formula & space group & system & functional & remark & result & experiment \\
\hline
Ca2CuO3 & Immm & Ga substituting for Cu, 1 in 5 & r2SCAN+SOC & - & mean density of states in a window of roughly ±0.4 eV centred on E_F 0.150 states/eV per atom & - \\
SrPt3Al2 & P6/mmm & Ge atom occupying an Al lattice site, site fraction 1/12 & r²SCAN & - & mean density of states in a window of roughly ±0.4 eV centred on E_F 0.283 states/eV per atom & - \\
Hf5N4 & I4/m & (100) surface plane, film thickness 3.5 Å & r²SCAN & - & vacuum work function 2.67 eV & - \\
Nb3C2 & P4/mbm & - & HSE06 & - & mean density of states in a window of roughly ±0.4 eV centred on E_F 0.347 states/eV per atom; modulus of rigidity (Hill average) 159.6 GPa; Young's modulus (Voigt–Reuss–Hill average) 403.9 GPa; elastic stiffness coefficient c11 505.6 GPa; elastic stiffness coefficient c12 192.3 GPa; elastic stiffness coefficient c13 176.1 GPa & - \\
Cs2NbBr2I4 & C2/m & (001) surface, 13.1 Å film & r²SCAN & - & vacuum work function 4.19 eV & - \\
Ca4Ag2Ga & R-3m & (10-11) surface, 8.8 Å film & LDA & doubtful: it includes the strain energy of another functional's geometry & surface energy σ 0.91 J/m^2 & - \\
Mg5Rh4In & P4/mmm & (110) surface plane, film thickness 8.8 Å & HISS & doubtful: it includes the strain energy of another functional's geometry & surface energy σ 1.45 J/m^2 & - \\
Ta2Ni3Ge & P6_3/mmc & (10-10) surface plane, film thickness 8.4 Å & r²SCAN & - & vacuum work function 4.46 eV & - \\
TiNb3C2N2 & I4/mmm & (100) surface plane, film thickness 10.9 Å & optB88-vdW & - & vacuum work function 3.54 eV & - \\
BaTa2O6 & C2/m & Nb atom occupying a Ta lattice site, site fraction 1/12 & SOGGA & doubtful: it includes the strain energy of another functional's geometry & substitutional energy 0.40 eV & - \\
Sn2Pb3HgSe6 & C2/m & - & PET-MAD-S 1.6 (machine-learned potential) & - & highest zone-center phonon frequency of the computed cell 146.3 cm-1 & - \\
Ca2Bi2Se5 & P-3m1 & As atom occupying a Se lattice site (next to 3 Bi), As doping level: 5% & r2SCAN+D3(BJ) & doubtful: the moment doesn't fit the electron count, so bands are partly filled on this k-mesh & net spin magnetic moment per cell 0.556 μ_B; maximum spin magnetic moment on a single atom 0.160 μ_B & - \\
MnCu4In & P63mc & (10-10) surface, 4.2 Å film & r²SCAN & - & vacuum work function 4.19 eV & - \\
AgCd2GaSe4 & Cm & (010) surface plane, film thickness 8.4 Å & HSE06 & - & theoretical band gap E_g 2.05 eV & bulk AgCd2GaSe4 (Pmn21): band gap = 1.7 eV (293 K, optical absorption edge) \\
ScHI2 & R3m & - & optB86b-vdW & doubtful & electron band mass 1.02 m_0 & - \\
NbV3O8 & C2/m & - & HSE06 & - & maximum spin magnetic moment on a single atom 1.929 μ_B & - \\
W & - & substitutional Pt, site fraction 1/32 & SOGGA11 & doubtful: it includes the strain energy of another functional's geometry & substitutional energy 0.69 eV & - \\
HfAgZn14 & Amm2 & neutral Zn vacancy (next to 12 Zn), 32-atom cell, from the pure elements & optB88-vdW & doubtful: it includes the strain energy of another functional's geometry & formation enthalpy 0.69 eV & - \\
AgZn2GaO4 & I-42m & (100) surface plane, film thickness 7.2 Å & PBEsol & - & electron affinity χ 5.99 eV & - \\
Co3Ni & Pmmn & (100) surface plane, film thickness 11.9 Å & LDA & - & theoretical band gap E_g 0.00 eV & - \\
SrTi4O8 & R-3m & La atom occupying a Sr lattice site, site fraction 1/4 & LDA & - & mean density of states in a window of roughly ±0.4 eV centred on E_F 0.597 states/eV per atom & - \\
Sr3PtIn3Sn2 & P-62m & - & PBEsol & - & mean density of states in a window of roughly ±0.4 eV centred on E_F 0.435 states/eV per atom & - \\
PdNi4 & C2/m & (100) surface plane, film thickness 7.2 Å & LDA & - & vacuum work function 4.89 eV & - \\
V2CdBr6 & C2/m & - & LDA & not the ground state & net spin moment 0.67 μB per atom & - \\